{"compound": "Lu", "space_group": "P63/mmc", "method": "HSE06 hybrid DFT", "volume [Å³/atom]": 30.6, "lab value": "volume = 29.50 Å³/atom (diffraction)"}
{"compound": "C15 Ir2La", "method": "revPBE+D3", "lattice constant a [Å]": 7.628, "lab value": "a = 7.686 Å (C15 Cu2Mg type)"}
{"compound": "copper indium ditelluride", "space_group": "I-42d", "method": "rVV10", "volume [Å³/atom]": 31.8, "lab value": "volume = 29.33 Å³/atom (diffraction)"}
{"compound": "LiEuPSe4", "space_group": "Ama2", "method": "RPBE", "remark": "it relaxed far from the starting structure; in its own antiferromagnetic order", "magnetic moment [μB/atom]": 0.00}
{"compound": "Ba3Ta2Se9", "space_group": "P21/c", "method": "BEEF-vdW", "calculated least direct gap [eV]": 1.39, "lab value": "band gap = 1.6 eV (monoclinic Ba3TM2Se9 type, powder, 298 K, UV-vis diffuse reflectance)"}
{"compound": "CsTmCdTe3", "space_group": "Cmcm", "method": "HSE06+D3", "formation energy [eV/atom]": -1.25}
{"compound": "dithallium sulfide", "space_group": "R3", "method": "DFT-LDA", "volume [Å³/atom]": 26.6, "lab value": "volume = 28.71 Å³/atom (diffraction)"}
{"compound": "monoclinic Li2ZrO3", "space_group": "C2/c", "method": "BEEF-vdW", "calculated band gap [eV]": 3.98, "lab value": "smallest direct gap = 5.5 eV (powder, UV-vis diffuse reflectance)"}